B2 HfCo (Pm-3m): theory against experiment

### Lattice constant a
| source | value | notes |
|---|---|---|
| r2SCAN | 3.169 Å | calculated |
| PBE0 | 3.207 Å | calculated |
| AM05 | 3.104 Å | calculated |
| B3LYP | 3.222 Å | calculated |
| optB86b-vdW | 3.122 Å | calculated |
| PBEsol | 3.112 Å | calculated |
| LDA | 3.076 Å | calculated |
| HSE06 | 3.207 Å | calculated |
| PBE | 3.162 Å | calculated |
| PBE+D3 | 3.134 Å | calculated |
| BEEF-vdW | 3.173 Å | calculated |
| MS2 | 3.144 Å | calculated |
| r2SCAN+D3 | 3.154 Å | calculated |
| revPBE | 3.19 Å | calculated |
| experiment | 3.164 Å | diffraction |

### Formation energy
| source | value | notes |
|---|---|---|
| rev-vdW-DF2 | -0.404 eV/atom | calculated |
| PBE0 | -0.514 eV/atom | calculated |
| PBEsol | -0.391 eV/atom | calculated |
| HSEsol | -0.486 eV/atom | calculated |
| PET-OMat-S (machine-learned potential) | -0.4 eV/atom | calculated |
| HSE06 | -0.501 eV/atom | calculated |
| MS2 | -0.482 eV/atom | calculated |
| r2SCAN | -0.412 eV/atom | calculated |
| AM05 | -0.382 eV/atom | calculated |
| PBE | -0.383 eV/atom | calculated |
| r2SCAN0 | -0.574 eV/atom | calculated |
| LDA | -0.419 eV/atom | calculated |
| revPBE | -0.378 eV/atom | calculated |
| BEEF-vdW, with its ensemble's spread | -0.356 eV/atom | calculated |
| experiment | -85.7 kJ/mol, or -0.444 eV per atom | formation enthalpy, by direct synthesis calorimetry |
| experiment | -85.6 kJ/mol, or -0.4436 eV/atom | formation enthalpy, 298 K, direct synthesis calorimetry |
| experiment | -95 kJ/mol, or -0.4923 eV/atom | formation enthalpy, experimental value quoted from Guo and Kleppa |

### Volume
| source | value | notes |
|---|---|---|
| OFR2 | 15.79 Å³/atom | calculated |
| PBE0 | 16.48 Å³/atom | calculated |
| PBEsol | 15.11 Å³/atom | calculated |
| B3LYP | 16.72 Å³/atom | calculated |
| PW91 | 15.69 Å³/atom | calculated |
| HSE06 | 16.49 Å³/atom | calculated |
| r2SCAN | 15.91 Å³/atom | calculated |
| HSE06+D3 | 15.77 Å³/atom | calculated |
| AM05 | 14.96 Å³/atom | calculated |
| HSEsol | 15.94 Å³/atom | calculated |
| PBE | 15.8 Å³/atom | calculated |
| BEEF-vdW | 15.97 Å³/atom | calculated |
| rev-vdW-DF2 | 15.24 Å³/atom | calculated |
| LDA | 14.55 Å³/atom | calculated |
| experiment | 15.84 Å³/atom | diffraction |